* LaHg₂ (#191), (112̄0) face, 5.0 Å film: r2SCAN+D4 work function φ 3.61 eV
* Na3Cl2Br (P-6m2), (11-20) surface, 4.0 Å film: PBE electron affinity (EA) 2.19 eV
* Pt₂Ni₂GeSi₃ (#6), Va_Si⁰ defect (next to 4 Ni and 1 Pt), 32-atom cell, from the pure elements: MACE-MPA-0 (machine-learned potential) E_form 1.36 eV
* PdSn (Pnma), (100) surface, 12.3 Å film: SCAN (remark: doubtful: it includes the strain energy of another functional's geometry) E_surf 1.34 J/m^2
* YbGePI (#160), atomically thin sheet, 3 layers: rev-vdW-DF2 cleavage energy Ecl 0.49 J/m^2
* defect chalcopyrite ZnGa₂S₄: PBEsol theoretical largest spacing between adjacent energy levels near the Fermi level 2.248 eV, theoretical energy separation between the highest filled and lowest empty states 2.248 eV
* InGaAl2O6 (Cm): PBEsol lattice constant a 12.34 angstrom, lattice constant b 3.074 angstrom, c lattice constant 5.857 angstrom, ρ 5.129 g/cm3, mean nearest-neighbour distance 1.851 angstrom, conventional-cell β 103.0 °
* KSr2AsI2 (P-6m2): HSE06@PBE theoretical band gap 1.69 eV
* ordered Ta₀.₅Nb₀.₅ (#221): r²SCAN bulk modulus K 189 GPa
* SnGeO4 (Cmmm): SevenNet-0 (machine-learned potential) V/N 11.1 Å³/atom
* NbWSe₄ (#8), atomically thin sheet, 3 layers: PBE+D3(BJ) work function φ 5.42 eV
* CoFe (Cmmm), (010) surface, 15.9 Å film: EAM (force field) E_surf 1.77 J/m^2
* CoNiGeSi (#26): PBE (remark: doubtful: it includes the strain energy of another functional's geometry) ΔHf -0.31 eV per atom
* ordered Sn₀.₂Si₀.₈ (#12), Ga_Si defect (site 4 of 4), 1 in 24: PBEsol theoretical energy separation between the highest filled and lowest empty states 0.000 eV
* PtNiSi₂ (#31), (100) face, 5.2 Å film: PBE work function φ 4.66 eV
* InGa₂N₃ (#36), (110) face, 9.9 Å film: PBEsol+D3(BJ) E_vac − E_VBM 5.51 eV
* ordered W₀.₅Mo₀.₅ (#65): PBE density of states within about 0.2 eV of the Fermi energy 0.542 states/eV per atom
* CaMgSi (P-6m2), (11-20) surface, 4.6 Å film: PBEsol work function φ 3.28 eV
* Sb₂Te₃ (#166), atomically thin sheet, 3 layers: HSE03 E_vac − E_VBM 4.71 eV
* MnCuInAl (#99): SevenNet-0 (machine-learned potential) ΔHf -0.07 eV per atom
* WMoTe4 (P21/m): PBE+rVV10L (remark: doubtful: it includes the strain energy of another functional's geometry) ΔHf -0.15 eV per atom
* cubic TiC, (001) face, 12.9 Å film: PBEsol work function φ 4.62 eV [measured: work function = 3.8 eV ((001) face, experiment quoted from Oshima et al.)]
* AlGaPAs (#6): PET-OMAD-S (machine-learned potential) ΔHf -0.42 eV per atom
* γ-AlH₃, (010) face, 11.0 Å film: SCAN electron affinity (EA) 3.19 eV
* ordered AlP₀.₅As₀.₅ (#156): PBEsol lattice constant a 3.937 angstrom, c lattice constant 6.469 angstrom
* Zr₄Nb₂CN₅ (#10), close pair: AM05 (remark: doubtful: it includes the strain energy of another functional's geometry) binding energy Eb of the defect pair (negative for attraction) 0.110 eV
* MnZnTe₂, (101̄0) slab, about 11 Å thick, with S for the outermost Te: PW91 magnetic moment per atom 1.07 μ_B/atom
* ordered SnS₀.₅Se₀.₅ (#38), atomically thin sheet, 2 layers: HSE06@PBE (remark: doubtful) electron affinity (EA) 3.32 eV
* ZnSiN2 (R3m), Ga substituting for Si, 1 in 7: PBEsol lattice constant a 3.065 angstrom, c lattice constant 15.56 angstrom, mean distance between the dopant and the closest atom 1.841 angstrom, change in average atomic volume 0.887 %
* In3GaSe4 (Pm): SevenNet-0+D3(BJ) (machine-learned potential) V/N 28.4 Å³/atom
* Pb2SnGeCl8 (P2/m): PBE V/N 27.7 Å³/atom
* ScBiSSeTe, atomically thin sheet: LDA me* 0.38 m₀